DFT results

CaPbPI (Pmm2) by PBE -> volume 42.0 Å³ per atom
AuIn2Sn2Sb (#160), -1.2% biaxial strain in the (0001) plane by PBEsol -> volume 26.6 Å³ per atom
SnGeSi2O8 (#6), -0.75% biaxial strain in the (001) plane by PBEsol -> lattice constant a 4.329 Å, lattice constant b 2.845 Å, lattice constant c 8.963 Å, density 5.648 g/cm³, mean distance to the nearest neighbour 1.832 Å, shortest distance from Si to its first shell of neighbours 1.783 Å
Ti2IrCu (#123) by optB86b-vdW (remark: doubtful: it includes the strain energy of another functional's geometry) -> energy of formation -0.49 eV per atom
NbCu5 (#167) by r2SCAN -> density of states within about 0.4 eV of the Fermi level 0.540 states/eV per atom
GaAlN2 (#156) by HSE06@PBE -> calculated band gap 4.22 eV
V2CSi (#166) by PBEsol -> volume 11.2 Å³ per atom
InCu7O4 (#12) by r2SCAN -> volume 14.1 Å³ per atom
Cd2Hg2SeTe3 (#160), +1.5% biaxial strain in the (0001) plane by r2SCAN (remark: doubtful: the gap is so narrow that the bands may be crossed or inverted) -> calculated band gap 0.06 eV
Ge2N2O (#36), -1.2% biaxial strain in the (100) plane by MACE-MPA-0 (machine-learned potential) -> energy relative to the unstrained cell 2.417 meV/atom, mean in-plane stress, positive in tension -2.323 GPa
C15 Laves phase BaPd2, +2.4% biaxial strain in the (001) plane by PBEsol -> volume 21.2 Å³ per atom
Ti3MoCo2 (#42), +1% uniaxial strain along [100] by SevenNet-0 (machine-learned potential) -> volume 14.5 Å³ per atom
Zn2SSe (#31), +1.6% biaxial strain in the (010) plane, other dimensions held by PBE+D3(BJ) -> energy relative to the unstrained cell 5.185 meV/atom, mean in-plane stress, positive in tension 2.403 GPa
BiInSTe2, isolated sheet by LDA (remark: doubtful) -> electron affinity 5.12 eV
hafnium(IV) carbide (HfC) (#156) by LDA -> density of states within about 0.2 eV of the Fermi level 0.368 states/eV per atom
MnAu2 (#139), +1.5% biaxial strain in the (001) plane by MACE-MPA-0 (machine-learned potential) -> energy relative to the unstrained cell 3.202 meV/atom, mean in-plane stress, positive in tension 1.987 GPa
TiMo3N4 (P2/m) by WC -> volume 9.8 Å³ per atom
Cs2CuSbF6 (P4/mmm) by PBE+U -> mean electron mass 0.45 electron masses
GeSiC2 (#187), P-6m2 order with 50% unlike pairs by GFN1-xTB (tight binding) (remark: doubtful: it relaxed to a cell whose proportions differ from the given one's by over 8%) -> volume 17.6 Å³ per atom
Sc2Ge2Te5 (#164), +4.5% shear strain between [1-100] and [0001] by rev-vdW-DF2 -> energy relative to the unstrained cell 2.640 meV/atom, shear stress 0.511 GPa
EuOs4Sb12 (#204) by r2SCAN -> net moment 0.34 μB per atom [expt.: saturation moment per atom 0.353 μB (filled skutterudite, single crystal, printed per Eu)]
MoSn3S8 (#166), -3.6% biaxial strain in the (11-20) plane by PBEsol (remark: doubtful: differences from other cells or methods may come from unequal k-meshes, smearings or other settings) -> net moment 0.06 μB per atom
KTiSe2 (#160) by LDA -> net moment 0.00 μB per atom
Mg2PCl (#160) by rev-vdW-DF2 -> volume 26.2 Å³ per atom
face-centered cubic zirconium by PET-MAD-S 1.6 (machine-learned potential) -> volume 23.6 Å³ per atom [expt.: Zr (Im-3m): volume 23.72 Å³/atom (diffraction)]
Pb2HfTiO6 (P4/mmm) by HSEsol -> calculated smallest direct gap 2.853 eV
In3BN4 (#156) by PBEsol -> lowest optical phonon at the zone centre (negative if imaginary) -281.6 cm⁻¹
SnSiO4 (P2) by r2SCAN -> mean electron mass 0.57 electron masses
Sc2SeTe2, isolated sheet, -2.4% uniaxial strain in its plane, at right angles to a shortest lattice vector by GLLB-SC -> calculated smallest direct gap 1.702 eV
Sr2RuSnO6 (P4/mmm) by SevenNet-l3i5 (machine-learned potential) (remark: without LO-TO splitting) -> top optical phonon 737 cm⁻¹
Na2PtH4 (#139), +3% biaxial strain in the (100) plane, other dimensions held by PBE -> mean electron mass 0.52 electron masses
InAuSb2 (#160) by r2SCAN -> density of states within about 0.2 eV of the Fermi level 0.567 states/eV per atom, mean Fermi velocity 6.694 10⁵ m/s